Calculations on Pd6SiGe2 (P-6) with PW91 yield an average DOS within approximately ±0.4 eV of the Fermi level of 0.218 states/eV per atom.
Calculations on Cd4Se3S (P-43m) with PET-OMat-S (machine-learned potential) yield an average volume per atom of 28.9 Å^3/atom.
With DFT-PBEsol, we obtain for triclinic In2Ga4ScAlO12 (P1) an electron band mass of 0.26 m₀.
Calculations on the (010) surface of LiBi2 (Cmcm) (22.9 Å film) with rVV10 yield an E_vac − EF of 4.14 eV.
With vdW-DF2, we obtain for monoclinic In2HfSiO7 (Cm) an average volume per atom of 14.7 Å^3/atom.
With HSE06@PBE, we obtain for a 2D form of monoclinic ordered MoS0.5SeTe0.5 (P21/m) (2-layer slab) a calculated direct band gap of 1.873 eV.
With DFT-PBEsol, we obtain for the orthorhombic AlB2P2As(010) surface (Imm2) (6.9 Å thick film) an E_vac − EF of 4.83 eV.
With DFT-PBE, we obtain for the zircon-type ZrSiO4(110) surface (7.1 Å thick film) a calculated direct band gap of 4.213 eV.
With rigid-ion Morse (force field), we obtain for rhombohedral ordered Mg0.4Zn0.6O (R3m) an elastic stiffness coefficient c44 of 29.89 GPa and a νH of 0.385.
Calculations on a Sn atom occupying an In lattice site in rhombohedral ordered In0.5Ga0.5Sb0.5As0.5 (R3m) (1 of 7 replaced) with DFT (LDA) (remark: doubtful) yield an average DOS within approximately ±0.4 eV of the Fermi level of 0.173 states/eV per atom.
With MACE-MPA-0 (machine-learned potential), we obtain for rhombohedral InGaO3 (R-3) a heat of formation of -1.84 eV atom⁻¹.
Calculations on awaruite (Ni3Fe) with DFT-PBE yield a magnetization M of 1.19 Bohr magnetons per atom. Measurements on it find a saturation moment per atom of 1.22 μB (single crystal, 300 K, atomically ordered, volume magnetization).
With PW91, we obtain for the C11b NbSi2(001) surface (I4/mmm) (16.3 Å thick film) a calculated band-gap energy of 0.00 eV. In the lab, bulk NbSi2 (P6222) shows a band gap of 0 eV (a metal, no gap).
With PET-OMat-S (machine-learned potential), we obtain for the orthorhombic TaTiSi2(100) surface (Cmmm) (5.4 Å thick film) a surface formation energy of 1.89 J/m2.
Calculations on the monoclinic TiMo2(010) surface (P21/m) (4.4 Å thick film) with DFT-PBE yield a calculated band-gap energy of 0.00 eV.
Calculations on B2 CoAl (Pm-3m) with DFT-PBE yield a compression modulus of 180 GPa. In experiments on CoAl (Pm-3m), the bulk modulus is 162 GPa.